AlAg (P4/mmm)
functional: PET-OMAD-S (machine-learned potential)
K0: 98 GPa

B2 ScCd (Pm-3m)
functional: r²SCAN
K0: 74 GPa

sodium silver sulfide (NaAgS) (Pnma, #62)
functional: SevenNet-0 (machine-learned potential)
K0: 22 GPa

fcc nickel
functional: optB88-vdW
K0: 199 GPa
experiment: bulk modulus 186 GPa

selenium (Pm-3m, #221)
functional: PBE
K0: 67 GPa
experiment: Se (P3121): bulk modulus 8.3 GPa (298 K)

L12 PdCo3
functional: PBE
K0: 189 GPa

indium gallium antimonide (InGaSb2) (R-3m, #166)
functional: PET-OMAD-S (machine-learned potential)
K0: 55 GPa

gallium arsenide (R-3m, #166)
functional: PBE
K0: 56 GPa
experiment: GaAs (phase not stated): bulk modulus 76.7 GPa (78 K, adiabatic)